When the tin tungsten telluride SnWTe4 (space group P-6m2, hexagonal) is calculated with rev-vdW-DF2, the V/N is 28.3 Å3/atom. We ran DFT-r2SCAN on Hf4ZrNbN6 (space group P3m1) and found that its V/N is 11.5 Å3/atom. We ran DFT (LDA) on the niobium nitride NbN (space group P-62m, hexagonal) and found that its V/N is 11.1 Å3/atom. As measured, NbN (Fm-3m) has a volume of 10.57 Å³/atom (diffraction). When the strontium vanadium molybdenum oxide Sr3VMoO7 (space group I4mm, tetragonal) is calculated with DFT-PBE, the V/N is 13.2 Å3/atom. When the gallium aluminum nitride Ga3AlN4 (space group Pm, monoclinic) (+2% isotropic strain within the (001) plane) is calculated with PET-OMat-S (machine-learned potential), the V/N is 11.8 Å3/atom. We ran rev-vdW-DF2 on Pb4 S5 Sb2 Te2 (space group R-3m, rhombohedral) (under uniaxial strain of -0.8% in the [1-100] direction) and found that its V/N is 27.7 Å3/atom. When the scandium tin oxide Sc2Sn2O7 (space group Fd-3m, cubic) (external pressure of 6 GPa) is calculated with DFT-PBE, the V/N is 11.7 Å3/atom. We ran PET-MAD-S 1.6 (machine-learned potential) on the hafnium zirconium nitride HfZr5N6 (space group P-6m2, hexagonal) (+3.6% isotropic strain within the (10-10) plane) and found that its V/N is 12.6 Å3/atom. We ran DFT-PBEsol on Ga6AsSb5 (space group Cm) (+0.5% biaxial strain in the (001) plane) and found that its V/N is 27.7 Å3/atom. When the lead bismuth niobium oxide Pb2BiNbO6 (space group Pmm2, orthorhombic) is calculated with r2SCAN+rVV10, the V/N is 16.5 Å3/atom. When Sr2RuZrO6 (space group P4/mmm) (at 8 GPa) is calculated with LAK, the V/N is 13.1 Å3/atom. We ran DFT-PBE on As1 Ga2 N1 (space group P-4m2, tetragonal) and found that its V/N is 17.3 Å3/atom. When LuNiFeO4 (space group R3m) (+3.6% biaxial strain in the (0001) plane) is calculated with DFT-PBE, the V/N is 12.2 Å3/atom. We ran PET-MAD-S 1.6 (machine-learned potential) on As4 Ga3 In2 P1 (space group R3m, rhombohedral) and found that its V/N is 24.5 Å3/atom. We ran MACE-MPA-0 (machine-learned potential) on the Al-In compound Al3In (space group Pm-3m, cubic) (+0.75% isotropic strain within the (111) plane) and found that its V/N is 19.0 Å3/atom. We ran DFT-r2SCAN on As1 Ga3 O12 P2 (space group C2, monoclinic) and found that its V/N is 13.2 Å3/atom. When As1 Bi2 Cl1 Lu2 (space group P3m1, trigonal) is calculated with r2SCAN+D3(BJ), the V/N is 28.3 Å3/atom. We ran MACE-MPA-0 (machine-learned potential) on Ge3 Sc10 Si3 (space group P-62m, hexagonal) and found that its V/N is 20.0 Å3/atom. We ran SevenNet-0 (machine-learned potential) on MnP-type CoP and found that its V/N is 11.5 Å3/atom. When it is measured, the volume is 11.66 Å³/atom (diffraction). We ran PET-OMAD-S (machine-learned potential) on HfTaCN (space group Pmm2) and found that its V/N is 11.5 Å3/atom. We ran DFT-PBEsol on B1 La1 N2 (space group P-1, triclinic) (+1.5% isotropic strain within the (010) plane) and found that its V/N is 12.6 Å3/atom. When unstrained B1 La1 N2 (P-1) is measured, the volume is 12.64 Å³/atom (diffraction). We ran SevenNet-0 (machine-learned potential) on CuInPCl (space group P-6m2) and found that its V/N is 23.8 Å3/atom. When GaBP2 (space group P-4m2) (at 10 GPa) is calculated with PBEsol+D3(BJ), the V/N is 14.3 Å3/atom. When L1₂-ordered Pt3Ag is calculated with PET-OMat-S (machine-learned potential), the V/N is 16.0 Å3/atom. In experiments on it, the volume is 14.83 Å³/atom (diffraction). We ran DFT (LDA) on C3 Ge4 Si7 (space group Imm2, orthorhombic) and found that its V/N is 15.3 Å3/atom. We ran PET-MAD-S 1.6 (machine-learned potential) on the hafnium nitride Hf2N (space group P42/mnm, tetragonal) (+2.25% isotropic strain within the (001) plane) and found that its V/N is 15.8 Å3/atom. We ran DFT-PBE on the Mg-Zn compound MgZn (space group P-6m2, hexagonal) and found that its V/N is 18.5 Å3/atom. When the lanthanum titanium cobalt oxide La3Ti2CoO9 (space group P4/mmm, tetragonal) (external pressure of 16 GPa) is calculated with DFT (LDA), the V/N is 10.6 Å3/atom. We ran DFT-PBE on the gold thallium oxide AuTlO2 (space group P63/mmc, hexagonal) and found that its V/N is 17.1 Å3/atom. We ran DFT-PBE on Ga2AsSb (space group Ima2) and found that its V/N is 26.9 Å3/atom. When the strontium nickel molybdenum oxide Sr2NiMoO6 (space group I4/m, tetragonal) is calculated with DFT-PBE (remark: not the ground state), the V/N is 12.4 Å3/atom. Experimentally, it has a volume of 12.16 Å³/atom (diffraction). We ran DFT-PBEsol on RuIr2Si6 (space group P-3m1) and found that its V/N is 15.1 Å3/atom.